When Sc2AlN3 (I4/mmm) (+2% biaxial strain in the (001) plane) is calculated with LAK, the calculated lowest direct bandgap is 1.069 eV.
We ran DFT-HSE06 on LiZrRhGe (F-43m) and found that its calculated lowest direct bandgap is 2.595 eV.
When Mg4ZnS2Se3 (#44) ((001) in-plane biaxial strain of +0.75%) is calculated with HISS, the calculated lowest direct bandgap is 4.077 eV.
We ran DFT-HSE06 on KNa4CuO2Se (#123) (+3% uniaxial strain parallel to [001]) and found that its calculated lowest direct bandgap is 2.770 eV.
Measurements on LiNbO3 (R3c) at ambient pressure find a smallest direct gap of 4.3 eV (single crystal, 298 K, direct transition). We ran DFT-HSE06 on rhombohedral lithium niobate (#161) (12 GPa) and found that its calculated lowest direct bandgap is 5.328 eV.
We ran r2SCANh on CsNaCd2As2 (#164) and found that its calculated lowest direct bandgap is 0.813 eV.
When Zn6Te5S (#8) ((001) in-plane biaxial strain of -1%) is calculated with HSE06+D3(BJ), the calculated lowest direct bandgap is 1.829 eV, the ΔE vs. the undeformed cell is 1.803 meV per atom and the average of the two in-plane principal stresses (tension taken as positive) is -1.162 GPa.
Experimentally, GaP0.8As0.2 (alloy, F-43m) has a smallest direct gap of 2.44 eV (polycrystal, 1e+17 carriers per cm³, 300 K, electroreflectance). When Ga5P4As (#160) (fixed Ga5P4Sb cell) is calculated with DFT-HSE06, the calculated lowest direct bandgap is 1.784 eV.
When K4Cu4SeS3 (#44) ((010) in-plane biaxial strain of +2.4%) is calculated with DFT (LDA) (remark: doubtful: the gap is so narrow that the bands may be crossed or inverted), the calculated lowest direct bandgap is 0.144 eV.
We ran DFT (LDA) on NaMg2Cd2P3 (R-3m) and found that its calculated lowest direct bandgap is 0.656 eV.
Experiment gives LiO (P63/mmc) an optical gap of 3.0 eV (powder, 295 K, UV/Vis diffuse reflectance). When LiO (P42/mnm) is calculated with DD-RSH-CAM, the calculated lowest direct bandgap is 9.135 eV and the median of the optical transition energies is 15.31 eV.
When AgInCl3Br (P1) is calculated with HISS+SOC, the calculated lowest direct bandgap is 4.417 eV.
When InPSSe3 (P1) is calculated with DFT-PBEsol, the calculated lowest direct bandgap is 1.690 eV.
In experiments on ZnS (P63mc), the band gap is 3.83 eV (8H). We ran DD-RSH-CAM on 8H-zinc sulfide and found that its calculated lowest direct bandgap is 4.098 eV.
When Cd5ZnS4Se2 (#156) is calculated with rev-vdW-DF2, the calculated lowest direct bandgap is 0.544 eV.
We ran evGW0@PBEsol on V4Co4SiGe3 (#215) (8 GPa) and found that its calculated lowest direct bandgap is 1.410 eV.